{"compound": "cubic MgTaCo2", "space_group": "Fm-3m, #225", "system": "in the MgTaIr2 lattice", "method": "HSE06", "electronic density of states near the Fermi level (within about 0.2 eV) [states/eV per atom]": 0.476, "spin polarization around the Fermi energy [%]": -14.52, "maximum spin magnetic moment on a single atom [Bohr magnetons]": 1.835}
{"compound": "rhombohedral AuIn2Bi", "space_group": "R3m, #160", "method": "SevenNet-0 (machine-learned potential)", "single-crystal elastic constant C44 [GPa]": 5.64, "Hill-averaged Poisson ratio": 0.443, "speed of sound (longitudinal, polycrystalline) [km s⁻¹]": 2.261, "shear sound speed (polycrystalline) [km s⁻¹]": 0.726, "θD from the mean sound velocity [K]": 81.44}
{"compound": "monoclinic Mn5C2", "space_group": "C2/c, #15", "method": "PBEsol", "electronic density of states near the Fermi level (within about 0.4 eV) [states/eV per atom]": 1.113}
{"compound": "orthorhombic MnMo5", "space_group": "Cmmm, #65", "method": "PBEsol", "remark": "not the ground state", "net magnetic moment μ [μ_B/atom]": 0.2}
{"compound": "trigonal NaBaVF6", "space_group": "P312, #149", "method": "r2SCAN", "maximum spin magnetic moment on a single atom [Bohr magnetons]": 1.858}
{"compound": "tetragonal K2GeBr6", "space_group": "I4/m, #87", "method": "HSE06", "calculated bandgap [eV]": 2.1}
{"compound": "BaLaNS", "space_group": "Pca21", "method": "HSE06", "mass density [g/cm³]": 4.743, "mean nearest-neighbour (NN) spacing [Å]": 2.594, "unit cell dimension a [Å]": 6.632, "unit-cell parameter b [Å]": 10.73, "c-axis length [Å]": 6.345, "avg. NN distance at the S site (4 neighbors) [Å]": 3.124}
{"compound": "RbPrS2", "space_group": "R-3m", "experiment": "volume 29.44 Å³/atom (293 K, diffraction)", "method": "PBEsol", "volume per atom [Å³/atom]": 28}